We ran MS-PBEl on Ti₆SiC₂ (P-6) and found that its volume is 13.0 Å^3/atom.

We ran LDA on Ti₃Te₄ (110) (C2/m) (3.6 Å thin film) and found that its surface energy γ is 0.86 J m-2.

When Cd3ZnTe2Se2 (C2) is calculated with PBEsol, the theoretical density is 5.797 g/cm³, the mean nearest-neighbour (NN) spacing is 2.568 Å, the lattice parameter a is 13.71 Å, the lattice parameter b is 6.168 Å, the c-axis length is 6.163 Å and the conventional unit-cell parameter β is 116.2 °.

When FeCo₃ (P-3m1) is calculated with optB88-vdW, the density of states within about 0.4 eV of the Fermi energy is 1.262 states/eV per atom, the electron spin polarization in an energy window around E_F is -11.69 % and the maximum site-projected spin moment is 1.521 μ_B.

We ran PET-OMat-S (machine-learned potential) on a Sb-for-Ge substitution (3-fold site) in ZrGe₂N₄ (R3m) (1/8 substitution) and found that its substitution energy is 1.15 eV.

When Zr₈Zn₂CdInC₄ (Imm2) is calculated with r2SCAN, the formation energy from the elements is -0.69 eV/atom.

We ran r2SCAN+rVV10 on the (10-10) surface of Sc2Co3Ga (P63/mmc) (4.3 Å film) (remark: doubtful: it includes the strain energy of another functional's geometry) and found that its surface energy γ is 1.98 J m-2.

When the (001) surface of TiAs (P213) (7.5 Å film) is calculated with r2SCAN, the density of states within about 0.4 eV of the Fermi energy is 0.849 states/eV per atom.

We ran r2SCAN on PtGaSi (100) (P4/nmm) (10.2 Å thin film) and found that its surface energy γ is 1.22 J m-2.

We ran HSE06 on a Ti-for-Hf substitution in a sheet of HfTaS₂Se₂ (1/6 substitution) and found that its calculated widest band gap in the vicinity of the Fermi level is 0.223 eV and its calculated energy separation between the highest filled and lowest empty states is 0.223 eV.

When LiC₂HO₂ (010) (P-1) (9.4 Å thin film) is calculated with mTASK, the electron affinity is 2.04 eV.

We ran SG4 on Zr substituting for Ga in Ga2Te5 (I4/m) (1 in 8) and found that its calculated widest band gap in the vicinity of the Fermi level is 0.921 eV and its calculated energy separation between the highest filled and lowest empty states is 0.000 eV. Measurements on Ga2Te5 (I4/m) find a smallest direct gap of 1.36 eV (film, optical absorption corrected for scattering).

When a F-for-O substitution (next to 4 Sn) in a sheet of Sn₃CuO₄ (1/16 substitution) is calculated with LDA (remark: doubtful), the vacuum work function is 4.71 eV.

When a neutral P monovacancy (site 2 of 5) in ordered In₀.₃₇₅Ga₀.₆₂₅P (Amm2) (32-atom cell, μ_i = μ_i(pure element)) is calculated with r2SCAN+D4, the E_form is 2.94 eV.

We ran LDA on a sheet of Mn2Ga2Se5 (P-3m1) (2 layers) (remark: not the ground state) and found that its density of states within about 0.2 eV of the Fermi energy is 0.284 states/eV per atom and its maximum site-projected spin moment is 4.078 μ_B.

We ran N12 on neutral antisite Au on the vanadium sublattice in Hf₂VAuC (P4/mmm) (supercell of 30 atoms) and found that its density of states within about 0.4 eV of the Fermi energy is 0.619 states/eV per atom, its electron spin polarization in an energy window around E_F is -3.53 %, its net spin magnetization integrated over the cell is 3.311 μ_B and its maximum site-projected spin moment is 0.836 μ_B.